TiO2 [P42/nmc]
functional: GW (G0W0 from PBE)
calculated lowest direct band-gap energy E_dir: 3.943 eV
measured: TiO2 (anatase, I41/amd): smallest direct gap = 3.5 eV

ordered AlP0.25As0.5Sb0.25 [Pmm2], +1.6% uniaxial deformation along [100]
functional: PBE+D4
calculated lowest direct band-gap energy E_dir: 0.870 eV

ordered Mg0.5Zn0.5O [C2/m], (001)-plane biaxial strain: +3%
functional: PBE
calculated lowest direct band-gap energy E_dir: 2.054 eV
measured: Mg0.5Zn0.5O (alloy, P63mc): band gap = 4.5 eV (film)

ordered ZnS0.5Se0.5 [R3m], +0.75% uniaxial deformation along [1-100]
functional: HSE06@PBE
calculated lowest direct band-gap energy E_dir: 2.336 eV